GW (G0W0 from PBE) predicts that InBr (Cmcm) (using the InI cell parameters) has a calculated smallest direct gap of 2.457 eV. In experiments on unstrained InBr (Cmcm), the smallest direct gap is 2.33 eV (2 K, polarised reflection).
r²SCAN predicts that δ-Ga₂O₃ has a calculated smallest direct gap of 3.247 eV. Measurements on Ga2O3 (β, C2/m) find a smallest direct gap of 4.9 eV (ARPES).
rev-vdW-DF2 gives AlB₃N₄ (Imm2) (at 1.5 GPa) a calculated smallest direct gap of 2.877 eV.
GGA-PBE predicts that Ti₂ZrHfO₈ (Pmm2) has a calculated smallest direct gap of 2.222 eV.